DFT results

Crystal  Symmetry  System  Theory  Remark  Volume [Å³ per atom]  experimental value
Sn3Mg4  Immm, No. 71  0.5 GPa  DFT-LDA  -  22.6  -
GaLi2Ca  Fm-3m, No. 225  -  TM  -  19.1  -
Al3GaSc3N7  R3m, No. 160  -  PET-MAD-S 1.6 (machine-learned potential)  -  9.7  -
Nb4NaCs3O12  Im-3m, No. 229  -  DFT (PBEsol)  -  13.4  -
Rh4Cr  I4/m, No. 87  -3% (001) biaxial strain  DFT (PBEsol)  -  12.8  -
Ni4PdCo2Pt  Pmmm, No. 47  uniaxial [100] strain of -0.5%  PET-OMat-S (machine-learned potential)  -  12.1  -
Cr2Ru  P-3m1  -  MACE-MPA-0 (machine-learned potential)  -  12.7  -
InAuAgBa2  Imm2, No. 44  -  PET-MAD-S 1.6 (machine-learned potential)  -  31.1  -
MnTaSe3  P21/m  at 1 GPa  rVV10  -  20.8  -
BaAg2SnSe4  I-42m  -  DFT (PBEsol)  -  27.1  BaAg2SnSe4 (I222): volume = 27.81 Å³/atom (298 K, diffraction)
CH3SiNO  Pnma, No. 62  2 GPa  rVV10  -  10.8  -
Y3InN2  P63/mmc  at 12 GPa  r2SCAN meta-GGA  -  17.3  -
ZrTiFe2Ir2Ga2  P-4m2  P-4m2 order with 100% unlike pairs  PET-OMat-S (machine-learned potential)  -  14.3  -
ScGa3N4  P-43m  -  r2SCAN meta-GGA  -  12.1  -
Co2MnGe  Fm-3m, No. 225  -  SevenNet-0 (machine-learned potential)  -  11.8  -
Sn5S2SeTe2  R-3m, No. 166  -0.8% (0001) biaxial strain  DFT (PBEsol)  -  26.8  -
Ti2Ir3Ru3  P-3m1  -  MACE-MPA-0 (machine-learned potential)  -  14.3  -
lithium cobalt oxide  P6_3/mmc, No. 194  -  DFT (PBEsol)  -  8.1  LiCoO2 (R-3m): volume = 8.06 Å³/atom (diffraction)
WSCl4  P-1  -  DFT-LDA  -  22.6  volume = 26.27 Å³/atom (diffraction)
Ag2Ni  P-3m1  -  r2SCAN+rVV10  -  14.7  -
Mo3Si4C7  R3m, No. 160  -  r2SCAN meta-GGA  -  11.4  -
PtGe6Se3Te4  R3m, No. 160  -  rev-vdW-DF2  -  24.7  -
Yb2O2Te  P-3m1, No. 164  3 GPa  HSE06 hybrid DFT  -  17.3  -
Mg3Zr2Hf  I4/mmm, No. 139  -1% (110) biaxial strain  r2SCAN meta-GGA  -  21.4  -
NbMoCo  P3m1  -  MACE-MPA-0 (machine-learned potential)  -  15.3  -
CoTiO3  R-3  -  DFT (PBEsol)  not the ground state  9.9  volume = 10.27 Å³/atom (diffraction)
Ni12Fe3Mn  P4/mmm, No. 123  -  PET-OMat-S (machine-learned potential)  -  11.1  -
SnTeS4  P-1, No. 2  -0.5% (100) biaxial strain  SevenNet-l3i5+D3(BJ) (machine-learned potential)  -  23.4  -
Y6Au4AlGa  Pmmm  -  r2SCAN meta-GGA  -  23.1  -
AlZnV4C2  P-6m2, No. 187  -  DFT (PBEsol)  -  11.7  -
HgK2SiSSe3  Cm, No. 8  -  r2SCAN meta-GGA  -  28.5  -
WMoV4Ti2C4  Cm, No. 8  -  DFT (PBEsol)  -  11.5  -